Simulation summary

According to DFT (LDA), P (space group Cmce) has a cell volume per atom of 18 Å³ per atom. When it is measured, the volume is 19.03 Å³/atom (293 K, diffraction).
At the GFN1-xTB (tight binding) level, ordered Sn0.375Ge0.625 (space group Pm, no. 6) (at 0.5 gigapascals) shows a cell volume per atom of 27 Å³ per atom.
According to MACE-MPA-0 (machine-learned potential), Pb2AsNbO6 (space group Pmm2, no. 25) has a cell volume per atom of 16 Å³ per atom.
According to DFT-PBEsol, TaNbHfN3 (space group Amm2) has a cell volume per atom of 11 Å³ per atom.
According to SevenNet-0 (machine-learned potential), Ruddlesden-Popper Sr2ZrO4 has a cell volume per atom of 16 Å³ per atom.
At the PET-MAD-S 1.6 (machine-learned potential) level, zinc-blende GaN (space group F-43m) (-1.5% uniaxial strain along [111]) shows a cell volume per atom of 11 Å³ per atom. As measured, unstrained GaN (P63mc) has a volume of 11.52 Å³/atom (diffraction).
According to DFT (LDA), rocksalt calcium monotelluride has a cell volume per atom of 30 Å³ per atom. In experiments on it, the volume is 31.93 Å³/atom (diffraction).
At the DFT-PBEsol level, AgInTe2 (space group P3m1) shows a cell volume per atom of 33 Å³ per atom. Measurements on AgInTe2 (I-42d) find a volume of 33.02 Å³/atom (diffraction).
At the DFT-PBE level, SnSiC2 (space group P63mc) shows a cell volume per atom of 13 Å³ per atom.
At the DFT (r2SCAN) level, L12 Pt3In (space group Pm-3m, no. 221) shows a cell volume per atom of 16 Å³ per atom. Measurements on it find a volume of 15.86 Å³/atom (diffraction).
At the DFT (r2SCAN) level, TiNbN2 (space group P4/mmm, no. 123) (ε_biax = +0.8% in the (110) plane) shows a cell volume per atom of 10 Å³ per atom.
At the DFT-PBEsol level, vacancy-ordered double perovskite Cs2PtBr6 (space group Fm-3m) shows a cell volume per atom of 33 Å³ per atom.
According to DFT-PBEsol, YScGaN3 (space group Imm2, no. 44) (ε_biax = -3% in the (001) plane) has a cell volume per atom of 11 Å³ per atom.
At the r2SCAN+rVV10 level, NbPtSe4 (space group P2/m) shows a cell volume per atom of 23 Å³ per atom.
According to EAM (force field), AgCu2Al (space group P-6m2, no. 187) has a cell volume per atom of 15 Å³ per atom.
At the DFT (LDA) level, InSbTe3 (space group R3m, no. 160) shows a cell volume per atom of 30 Å³ per atom.